a Zn2MgO3(010) slab (space group Cc) (9.6-Å-thick slab) was studied in HISS, where its computed lowest direct band-gap energy E_dir equals 4.275 eV. As measured, Zn2MgO3 (alloy, P63mc) has a band gap of 3.99 eV (film, optical transmission).

a Bi3SbSe6(010) slab (space group P2_1/m) (4.1-Å-thick slab) was studied in HSE, where its computed lowest direct band-gap energy E_dir equals 2.204 eV.

a SnAg2RaSe4(010) slab (space group I222) (11.3-Å-thick slab) was studied in HSE, where its computed lowest direct band-gap energy E_dir equals 2.004 eV.

Within HSE06@PBE, an ordered Mg0.5Zn0.5O(010) slab (space group Pmc2_1) (16.8-Å-thick slab) is found to have a computed lowest direct band-gap energy E_dir of 3.446 eV. In the lab, Mg0.5Zn0.5O (alloy, P63mc) shows a band gap of 4.5 eV (film).

AlGaB2P4 (space group Cm) was studied in HSE, where its computed lowest direct band-gap energy E_dir equals 1.675 eV and its hole effective mass mh* harmonically averaged over directions equals 0.295 m₀.

A two-dimensional structure of AlSCl (space group P3m1) (1 monolayer) was studied in r2SCAN+D3(BJ), where its computed lowest direct band-gap energy E_dir equals 4.462 eV.

Within r2SCAN+rVV10, NiSrTeO6 (space group P312) is found to have a computed lowest direct band-gap energy E_dir of 1.732 eV.

an ordered GaAs0.8Sb0.2(100) slab (space group I-4m2) (6.1-Å-thick slab) was studied in HSE, where its computed lowest direct band-gap energy E_dir equals 1.022 eV.

Within r²SCAN, a BaLi2As2(100) slab (space group I4/mmm) (13.5-Å-thick slab) is found to have a computed lowest direct band-gap energy E_dir of 0.728 eV.

an Al2InScN4(010) slab (space group C2/m) (7.6-Å-thick slab) was studied in HISS, where its computed lowest direct band-gap energy E_dir equals 1.258 eV.

Within HSE, CuBaBSe3 (space group C2/m) is found to have a computed lowest direct band-gap energy E_dir of 1.527 eV and a hole effective mass mh* harmonically averaged over directions of 0.567 m₀.

an antifluorite dirubidium oxide(110) slab (space group Fm-3m) (14.2-Å-thick slab) was studied in HISS, where its computed lowest direct band-gap energy E_dir equals 2.224 eV.